DFT results

We ran DFT (r2SCAN) on CaMgSn2O6 (Imm2) and found that its maximum phonon frequency at Γ (simulation cell) is 748.8 cm-1.

When Cs2Ag2HfSeS3 (P1) is calculated with DFT (r2SCAN), the maximum phonon frequency at Γ (simulation cell) is 362.4 cm-1 and the mixing energy relative to Cs2Ag2HfSe4 and Cs2Ag2HfS4 in the C222 structure is 0.635 meV per atom.

We ran MACE-MPA-0 (machine-learned potential) on Mn3Pb (P4mm) (fixed Mn3Sn cell) (remark: doubtful) and found that its maximum phonon frequency at Γ (simulation cell) is 179.9 cm-1.

We ran DFT (r2SCAN) on KTlInBr3 (Imm2) and found that its maximum phonon frequency at Γ (simulation cell) is 126.5 cm-1 and its mixing energy relative to KTl2Br3 and KIn2Br3 in the Immm structure is 0.051 meV per atom.

We ran DFT (PBEsol) on InPd (Pm-3m) and found that its maximum phonon frequency at Γ (simulation cell) is 174.7 cm-1.

We ran hybrid DFT (HSE06) on RbLiSe (P4/nmm) and found that its maximum phonon frequency at Γ (simulation cell) is 356.8 cm-1.

When Sr2Sc3InO8 (Cm) is calculated with DFT (r2SCAN), the maximum phonon frequency at Γ (simulation cell) is 660.5 cm-1 and the mixing energy relative to SrSc2O4 and SrIn2O4 in the Cmcm structure is 8.202 meV per atom.

When B1 BaSe is calculated with DFT (r2SCAN), the maximum phonon frequency at Γ (simulation cell) is 106.7 cm-1.

We ran DFT (PBEsol) on Zn3Se2S (Cmc2_1) and found that its maximum phonon frequency at Γ (simulation cell) is 313.1 cm-1 and its mixing energy relative to ZnS and ZnSe in the P63mc structure is 3.735 meV per atom.

When Mg2BeHgZn2Te6 (C2) is calculated with hybrid DFT (HSE06), the maximum phonon frequency at Γ (simulation cell) is 430.0 cm-1 and the mixing energy relative to MgHgZnTe3 and MgBeZnTe3 in the Imm2 structure is -7.123 meV per atom.

When RbAlBrCl5 (P1) is calculated with DFT (r2SCAN), the maximum phonon frequency at Γ (simulation cell) is 504.8 cm-1 and the mixing energy relative to RbAlBr6 and RbAlCl6 in the P1 structure is -55.93 meV per atom.

We ran MACE-MPA-0 (machine-learned potential) on LaCuAl3 (Fmm2) and found that its maximum phonon frequency at Γ (simulation cell) is 320.3 cm-1.

When ordered In0.25Al0.25Ga0.5As (I-4) is calculated with PBE0, the maximum phonon frequency at Γ (simulation cell) is 347.9 cm-1 and the mixing energy relative to InGa3As4 and InAl3As4 in the I-42m structure is 1.589 meV per atom.

We ran SevenNet-l3i5 (machine-learned potential) on Ca3SeSiC2 (Cmmm) and found that its maximum phonon frequency at Γ (simulation cell) is 1085 cm-1.

When La3ScSe4O4 (C2) is calculated with DFT (r2SCAN), the maximum phonon frequency at Γ (simulation cell) is 515.8 cm-1.

In the lab, unstrained MnTe (P63/mmc) shows an ordered moment of 4.35 μB (single crystal, for Mn, single-crystal neutron diffraction at 90 K). We ran DFT (PBEsol) on MnTe (Cmc2_1) (+2.4% (100) biaxial strain, out-of-plane dimension fixed) and found that its maximum phonon frequency at Γ (simulation cell) is 186.2 cm-1, its largest single-site spin moment (m_max) is 4.209 μ_B, its strain energy is 9.190 meV per atom and its average in-plane normal stress (+ tensile, − compressive) is 2.028 GPa.

When Rb2MnI4 (I4/mmm) (-1.5% biaxial strain parallel to (001)) is calculated with DFT (r2SCAN), the maximum phonon frequency at Γ (simulation cell) is 161.7 cm-1, the largest single-site spin moment (m_max) is 4.552 μ_B, the strain energy is 1.690 meV per atom and the average in-plane normal stress (+ tensile, − compressive) is -0.433 GPa.

When ordered K0.5Rb0.5IBr0.5Cl0.5 (P1) is calculated with HISS, the maximum phonon frequency at Γ (simulation cell) is 206.2 cm-1 and the mixing energy relative to Rb2I2BrCl and K2I2BrCl in the Cm structure is 2.934 meV per atom.

We ran PET-MAD-S 1.6 (machine-learned potential) on ScZrSi2As2 (P4mm) and found that its maximum phonon frequency at Γ (simulation cell) is 303.9 cm-1.

When AlInSbBi (Pmm2) is calculated with DFT (PBEsol), the maximum phonon frequency at Γ (simulation cell) is 293.2 cm-1 and the mixing energy relative to In2SbBi and Al2SbBi in the P-4m2 structure is 7.941 meV per atom.

When Mn2FeNi (Pmm2) is calculated with MACE-MPA-0 (machine-learned potential), the maximum phonon frequency at Γ (simulation cell) is 245.8 cm-1 and the mixing energy relative to MnFe and MnNi in the Pmmn structure is 11.93 meV per atom.

We ran DFT (r2SCAN) on half-Heusler MgCuSb (F-43m) and found that its maximum phonon frequency at Γ (simulation cell) is 230.9 cm-1, its isotropic Poisson ratio (VRH) is 0.252, its speed of sound (longitudinal, polycrystalline) is 4.789 km s⁻¹, its polycrystalline transverse sound velocity is 2.757 km s⁻¹ and its ΘD (elastic) is 337.4 K.

We ran MACE-MPA-0 (machine-learned potential) on ordered Sn0.75Ge0.25Te (Pm-3m) and found that its maximum phonon frequency at Γ (simulation cell) is 84.26 cm-1.

We ran DFT (r2SCAN) on SiS2 (Fdd2) and found that its maximum phonon frequency at Γ (simulation cell) is 601.2 cm-1.

We ran DFT (r2SCAN) on Cs2GeS3 (C2/m) and found that its maximum phonon frequency at Γ (simulation cell) is 429.5 cm-1.

When MnPt2Ni2 (C2/m) is calculated with SevenNet-0 (machine-learned potential), the maximum phonon frequency at Γ (simulation cell) is 319.1 cm-1.

We ran hybrid DFT (HSE06) on ordered CuAlTeSe0.5S0.5 (P1) and found that its maximum phonon frequency at Γ (simulation cell) is 399.0 cm-1 and its mixing energy relative to Cu2Al2SeS3 and Cu2Al2Te3Se in the C2 structure is 19.41 meV per atom.

When HfTiZrNi4Sb4 (I-4) is calculated with DFT (r2SCAN), the maximum phonon frequency at Γ (simulation cell) is 258.4 cm-1 and the mixing energy relative to Hf2ZrNi4Sb4 and Ti2ZrNi4Sb4 in the I-42m structure is 1.982 meV per atom.

We ran hybrid DFT (HSE06) on In2Al4AsP3Sb2 (C2) and found that its maximum phonon frequency at Γ (simulation cell) is 397.4 cm-1 and its mixing energy relative to InAl2P2Sb and InAl2As2Sb in the Imm2 structure is 0.532 meV per atom.

When LaTaO4 (C2/c) is calculated with DFT (r2SCAN), the maximum phonon frequency at Γ (simulation cell) is 802.9 cm-1.

We ran PET-OMat-S (machine-learned potential) on TaCo2B2 (Fmmm) and found that its maximum phonon frequency at Γ (simulation cell) is 657.2 cm-1.

We ran hybrid DFT (HSE06) on ordered LaGaTe0.5Se1.5 (Pm) and found that its maximum phonon frequency at Γ (simulation cell) is 215.2 cm-1 and its mixing energy relative to LaGaSe2 and LaGaTe2 in the Pmc21 structure is 4.289 meV per atom.